First-principles data

ordered Mg₀.₂₅Zn₀.₇₅S in P4̄3m, No. 215 by HSE => computed band gap 3.62 eV; vs experiment: Mg0.25Zn0.75S (alloy, P63mc): band gap = 3.95 eV (film, 300 K, optical transmission)
In4TiSe2S6 in R3m by r²SCAN+rVV10 => formation energy -0.87 eV per atom
Ba₂Sr₂NiFeMo₂O₁₂ in R3̄m, No. 166 by r²SCAN => magnetic moment 0.10 μB per atom
K₂NaSrCaY₃Mn₄O₁₆ in P2₁/m, No. 11 by r²SCAN => density 4.71 g/cm³, cohesive energy 5.45 eV/atom